Computed values

crystal & space group & case & method & remark & result & expt. \\
\hline
Fe5Rh3 & #229 & - & WC & - & magnetic moment per atom 2.20 μB/atom & - \\
V3Mo3Sb2 & R32 & (10-10) surface, 6.1 Å film & PET-OMAD-S (machine-learned potential) & - & specific surface energy 2.26 J/m² & - \\
Zr6FeBi2 & P31m & - & DFT (r2SCAN) & - & density of states within about 0.4 eV of the Fermi energy 0.915 states/eV per atom & - \\
BaLa5Sb6 & #12 & substitutional Hf impurity at the La site (site 3 of 3), site fraction 1/15 & DFT (r2SCAN) & - & ΔE_sub 1.69 eV & - \\
NbW2MoS8 & Imm2 & neutral S vacancy (site 3 of 4), 24-atom cell & GFN1-xTB (tight binding) & - & density of states within about 0.4 eV of the Fermi energy 0.401 states/eV per atom & - \\
Ta7Nb9 & #221 & neutral vacancy on the Nb sublattice (next to 8 Nb), 32 atoms per supercell & r2SCAN+SOC & - & density of states within about 0.4 eV of the Fermi energy 1.191 states/eV per atom & - \\
MgCd5HgTe7 & P1 & neutral Mg-on-Cd antisite (site 2 of 5), 28-atom cell, from the pure elements & optB88-vdW & doubtful: it includes the strain energy of another functional's geometry & formation enthalpy -1.08 eV & - \\
Ta2Se3 & P21/m & (110) surface, 11.9 Å film & DFT (PBEsol) & - & specific surface energy 1.44 J/m² & - \\
FePt2Au & #123 & - & DFT (PBEsol) & without LO-TO splitting & maximum zone-center phonon frequency (no LO-TO splitting) 261 1/cm & - \\
TaNb2Mo3 (110) surface & #123 & 6.8-Å-thick slab & v2-sregTM & - & calculated VBM–CBM gap 0.00 eV & - \\
La5P4As & #71 & - & hybrid DFT (HSE06) & doubtful: the gap is so narrow that the bands may be crossed or inverted & calculated VBM–CBM gap 0.11 eV & - \\
La4Sn3 & I-43d & Sb substituting for Sn, 1 in 12 & SevenNet-0 (machine-learned potential) & - & ΔE_sub -0.89 eV & - \\
MgAg2InF7 & Imma & Ti substituting for In, 1 in 4 & DFT (r2SCAN) & - & unit-cell parameter a 7.444 Å; cell length b 10.54 Å; unit cell dimension c 7.774 Å; ⟨dNN⟩ (dopant site, 6-fold coordination) 1.954 Å; relative variation of the volume per atom -1.093 % & - \\
KGaSe2 & C2/c & (001) surface, 21.4 Å film & DFT (PBEsol) & - & specific surface energy 0.35 J/m² & - \\
Sr3Al3SiGeNbO14 & #143 & - & DFT (PBEsol) & - & E_form -2.89 eV atom⁻¹ & - \\
SrFe2OS2 & #59 & substitutional Ga impurity at the Fe site, 25% Ga substitution & rev-vdW-DF2 & not the ground state & density of states within about 0.4 eV of the Fermi energy 0.500 states/eV per atom; near-EF spin polarization -62.63 %; total spin magnetic moment of the cell 10.95 μB; largest single-site spin moment (m_max) 3.275 μB & - \\
CdHgZn2S4 & #82 & - & vdW-DF-cx & - & S-wave velocity of the polycrystalline material 2.012 km s⁻¹; θD from the mean sound velocity 237.8 K & - \\
Al5As2Sb3 & #8 & substitutional Bi impurity at the Sb site (site 2 of 2), site fraction 1/9 & hybrid DFT (HSE06) & - & calculated maximum gap around the Fermi energy 1.281 eV; calculated gap between the highest occupied and lowest unoccupied levels 1.281 eV & - \\
K2HfTeO6 & Fm-3m & Ta substituting for Hf, 1 in 4 & hybrid DFT (HSE06) & - & calculated maximum gap around the Fermi energy 3.139 eV; calculated gap between the highest occupied and lowest unoccupied levels 0.000 eV & - \\
Ni3AgSn2Bi (010) surface & #8 & 6.3-Å-thick slab & DFT (r2SCAN) & - & specific surface energy 0.93 J/m² & - \\
MgZnGa & #187 & - & hybrid DFT (HSE06) & - & density of states within about 0.2 eV of the Fermi energy 0.285 states/eV per atom; average band velocity magnitude at EF 12.08 10⁵ m/s & - \\
HfVF6 & #225 & neutral vacancy on the F sublattice, 32 atoms per supercell & DFT (r2SCAN) & - & total spin magnetic moment of the cell 13 μB; largest single-site spin moment (m_max) 2.515 μB & - \\
thortveitite-type In2Si2O7 & - & substitutional Ga impurity at the In site, site fraction 1/8 & MS0 & doubtful: it includes the strain energy of another functional's geometry & ΔE_sub -0.04 eV & - \\
Y8BTe4S3 & #166 & substitutional C impurity at the S site, site fraction 1/6 & DFT (r2SCAN) & - & unit-cell parameter a 8.067 Å; unit cell dimension c 20.94 Å; ⟨dNN⟩ (dopant site, 6-fold coordination) 2.579 Å; relative variation of the volume per atom -1.287 % & - \\
CaPtAs & Pmc21 & (110) surface, 3.9 Å film & DFT (PBEsol) & - & electron affinity χ 2.39 eV & - \\
ScCuIn & #194 & - & hybrid DFT (HSE06) & - & density of states within about 0.2 eV of the Fermi energy 0.511 states/eV per atom & - \\
CoPd3 & P4/mmm & - & PBEsol+SOC & - & density of states within about 0.2 eV of the Fermi energy 1.096 states/eV per atom; largest single-site spin moment (m_max) 2.031 μB; max. abs. orbital moment on a single atom 0.094 μB & CoPd3 (alloy, Fm-3m): ordered moment 2 μB (for Co, neutron diffuse scattering) \\
FeRhNi2 & #123 & - & DFT (LDA) & - & density of states within about 0.4 eV of the Fermi energy 1.185 states/eV per atom; near-EF spin polarization -13.96 %; largest single-site spin moment (m_max) 2.737 μB & - \\
SrMgAu & #62 & - & DFT (PBEsol) & - & E_form -0.60 eV atom⁻¹ & - \\
InMnI3 (001) surface & #12 & 10.6-Å-thick slab & DFT (r2SCAN) & not the ground state; doubtful: it includes the strain energy of another functional's geometry & specific surface energy 0.02 J/m² & - \\
UIrSi3 & #107 & substitutional Pd impurity at the Ir site, site fraction 1/5 & rVV10 & - & ΔE_sub 0.92 eV & - \\
SrIrCuO5 & #15 & neutral vacancy on the O sublattice (site 2 of 3), 32 atoms per supercell & hybrid DFT (HSE06) & doubtful & total spin magnetic moment of the cell 6 μB; largest single-site spin moment (m_max) 1.540 μB & - \\